We ran PBE+D3 on LiCuS (P6$_{3}$/mmc) and found that its effective mass of electrons is 0.17 mₑ. When CdSb (Pbca) (+1.5% biaxial strain in the (001) plane) is calculated with LDA, the theoretical VBM–CBM gap is 0.00 eV. When unstrained CdSb (Pbca) is measured, the band gap is 0.45 eV (300 K, quoted from Ermanis and Miller). When K2NiF4-type Sr$_{2}$TiO$_{4}$ (at 5 GPa) is calculated with PBEsol, the theoretical VBM–CBM gap is 2.02 eV. Experimentally, Sr2TiO4 (I4/mmm) at ambient pressure has a band gap of 3.52 eV (powder, 295 K, diffuse reflectance). We ran PBE on CoNiSb$_{6}$ (C2/m) (+1% biaxial strain in the (001) plane) and found that its maximum distance from Sb to its first-shell neighbors is 2.597 Å and its strain along the (001) plane normal is -0.730 %. When hcp Ru (P6$_{3}$/mmc) (+2.25% biaxial strain in the (0001) plane) is calculated with GFN1-xTB (tight binding), the strain energy is 19.55 meV atom⁻¹ and the average in-plane normal stress (+ tensile, − compressive) is 8.840 GPa. We ran PBEsol on AlInO$_{3}$ (R3c) (+1.6% biaxial strain in the (0001) plane) (remark: doubtful) and found that its harmonic mean of the directional hole effective masses is 3.972 mₑ. We ran PBEsol on In$_{6}$PNAs$_{2}$Sb$_{2}$ (Cm) (+3.6% shear strain between [100] and [010]) and found that its strain energy is 3.502 meV atom⁻¹ and its shear component of the stress tensor is 1.154 GPa. When TaNbCN (C2) is calculated with PBE, the calculated density is 11.07 g/cm³, the average nearest-neighbor distance is 2.242 Å, the lattice parameter along the a axis is 6.012 Å, the b is 10.41 Å, the unit cell dimension c is 6.486 Å and the conventional unit cell angle β is 117.6 °. We ran PBE on YSi2NbO8 (I-4m2) and found that its atomic volume is 11.3 Å3/atom. When sylvite (KCl) is calculated with HSE06, the theoretical VBM–CBM gap is 6.46 eV. Measurements on it find a band gap of 8.5 eV (rock-salt, approximate). We ran PBE+D3(BJ) on Mg$_{2}$AsCl (R3m) and found that its frequency of the lowest Γ-point optical mode (negative values denote imaginary frequencies) is 61.30 cm⁻¹. When PdSn4 (Ccce) is calculated with PBE, the formation enthalpy is -0.22 eV/atom. As measured, it has a formation enthalpy of -135 kJ/mol, or -0.2798 eV/atom. We ran SevenNet-0 (machine-learned potential) on Ta3Nb2C5 (C2/m) and found that its formation enthalpy is -0.60 eV/atom. We ran PBEsol on Cd$_{4}$SSe$_{2}$Te (Pm) and found that its frequency of the lowest Γ-point optical mode (negative values denote imaginary frequencies) is 23.31 cm⁻¹. We ran r2SCAN on a sheet of HfSnS3Se (remark: doubtful) and found that its CBM depth below vacuum is 6.14 eV. We ran HSE06@PBE on Cd2SeTe (P-4m2) (-2.4% biaxial strain in the (001) plane, other dimensions held) and found that its theoretical minimum vertical band gap is 1.292 eV.